| formula | symmetry | case | theory | remark | result | lab value |
|---|---|---|---|---|---|---|
| Mg₄RhPd₂Au intermetallic | No. 166 | +2% uniaxial strain along [0001], other dimensions held | HISS+SOC | - | calculated VBM–CBM gap 0.00 eV | - |
| Ba₂HgCu intermetallic | No. 160 | - | HSE06 | - | average DOS within approximately ±0.2 eV of the Fermi level 0.825 states/eV per atom; avg. Fermi velocity v_F 3.841 10⁵ m/s | - |
| strontium calcium niobium boride SrCaNb₂B₈ | No. 71 | - | PET-OMat-S (machine-learned potential) | - | average volume per atom 10.9 Å^3/atom | - |
| AgPd₅Al₄ intermetallic | No. 123 | - | GGA-PBEsol | - | average DOS within approximately ±0.2 eV of the Fermi level 0.325 states/eV per atom; G_Hill 52.49 GPa; VRH-averaged elastic modulus E 142.3 GPa; elastic stiffness c11 209.0 GPa; elastic stiffness c12 134.9 GPa; elastic stiffness c13 149.5 GPa | - |
| W₃Rh intermetallic | No. 225 | - | PET-OMat-S (machine-learned potential) | - | formation energy 0.24 eV/atom | - |
| Ba₂Pt₃ intermetallic | No. 166 | - | r²SCAN | - | average volume per atom 28.4 Å^3/atom | - |
| Ti₄C₂GeZn | No. 187 | on the lattice of Ti4C2GeSn | WC | - | average DOS within approximately ±0.2 eV of the Fermi level 0.539 states/eV per atom | - |
| In3P2Sb | P3m1 | - | r²SCAN | without LO-TO splitting | highest optical phonon frequency at Γ 319 cm^-1 | In3P2Sb (alloy, F-43m): highest zone-centre phonon = 295 cm⁻¹ (film, room-temperature Raman scattering) |
| As₄SeS₃Br₄ | No. 8 | - | HSE06+D3 | - | highest phonon frequency at q = 0 for the cell used in the calculation 394.3 cm^-1 | - |
| Ca₂ScAg₃ intermetallic | No. 123 | - | GGA-PBEsol | - | calculated VBM–CBM gap 0.00 eV | - |
| barium strontium copper antimonide BaSrCuSb₂ | No. 36 | - | HISS | - | average volume per atom 33.2 Å^3/atom | - |
| BaIrNiAg | R3m | - | GGA-PBEsol | - | formation energy 0.07 eV/atom | - |
| lead cadmium tin sulfide PbCdSnS₃ | No. 156 | - | vdW-DF3-opt1 | - | elastic stiffness c13 51.73 GPa; elastic stiffness c33 92.03 GPa; elastic stiffness c44 32.07 GPa; VRH Poisson's ratio 0.325; polycrystalline longitudinal sound velocity 3.998 km/s; isotropic aggregate V_S 2.034 km/s | - |
| SnSi₄Ge₂C | No. 8 | -4.5% biaxial strain in the (001) plane | GGA-PBEsol | doubtful | strain energy per atom 37.88 meV/atom | - |
| rubidium magnesium gold sulfide RbMgAuS₂ | No. 67 | - | r²SCAN | - | formation energy -1.21 eV/atom | - |
| cesium lithium zinc oxide CsLiZnO₂ | No. 119 | - | GGA-PBEsol | - | G_Hill 27.87 GPa; VRH-averaged elastic modulus E 71.66 GPa; elastic stiffness c11 139.6 GPa; elastic stiffness c12 20.11 GPa; elastic stiffness c13 26.63 GPa | - |
| KAlSe2O8 | C2/m | - | GGA-PBEsol | - | average volume per atom 14.4 Å^3/atom | - |
| Pb2ZnSSe2 | Imm2 | - | GGA-PBEsol | - | formation energy -0.51 eV/atom | - |
| yttrium nickel arsenide YNiAs | No. 186 | on the lattice of YPdAs | PBEsol+DMFT | - | largest local d moment surviving at long times in the paramagnet 0.042 μB; instantaneous d-shell moment (maximum over sites) 0.963 μB; quasiparticle mass enhancement 1.120 | - |
| RaSrMgMoO₆ | No. 216 | - | r2SCAN+D3(BJ) | - | average volume per atom 13.0 Å^3/atom | - |
| magnesium cadmium zinc oxide MgCdZn₃O₅ | No. 44 | - | LDA | - | formation energy -1.81 eV/atom | - |
| CoPt₄Cd intermetallic | No. 123 | - | r²SCAN | - | cell length a 2.787 Å; lattice constant c 11.70 Å; density ρ 17.39 g/cc; average nearest-neighbor distance 2.707 Å; average distance between Cd and its 12 nearest neighbours 2.839 Å | - |
| Pd₂Ni₂GeSi | No. 99 | - | r2SCAN+rVV10 | - | average DOS within approximately ±0.4 eV of the Fermi level 0.190 states/eV per atom | - |
| AcAgOSe | No. 129 | +0.5% biaxial strain in the (110) plane | GGA-PBEsol | without LO-TO splitting | highest optical phonon frequency at Γ 416 cm^-1 | - |
| MgFeGa | I4mm | - | SevenNet-0 (machine-learned potential) | not the ground state | G_Hill 30.63 GPa; VRH-averaged elastic modulus E 80.75 GPa; elastic stiffness c11 85.07 GPa; elastic stiffness c12 73.94 GPa; elastic stiffness c13 58.45 GPa; elastic stiffness c33 115.5 GPa | - |
| B₆SbP₅ | No. 157 | - | GGA-PBEsol | - | formation energy -0.26 eV/atom | - |
| Zr₂N₂O | No. 12 | - | r²SCAN | without LO-TO splitting | highest optical phonon frequency at Γ 695 cm^-1 | - |
| Y3LuGa2B2 | Cm | - | r²SCAN | doubtful: two programs disagree under PBEsol | average distance between B and its 2 nearest neighbours 2.271 Å; average distance between Ga and its 2 nearest neighbours 2.271 Å | - |
| zinc tin silicide Zn₅SnSi | No. 123 | on the lattice of Pd5SnSi | HISS | - | calculated VBM–CBM gap 0.00 eV | - |
| Co4Mn3Fe | Im-3m | - | HSE06 | - | average volume per atom 13.1 Å^3/atom | - |
| LiCuInGaTe₄ | No. 82 | - | GGA-PBEsol | - | electron effective mass m* 0.10 m₀ | - |
| aluminum zirconium indium carbide AlZr₄InC₂ | No. 187 | on the lattice of MgZr4InC2 | LDA | - | calculated VBM–CBM gap 0.00 eV | - |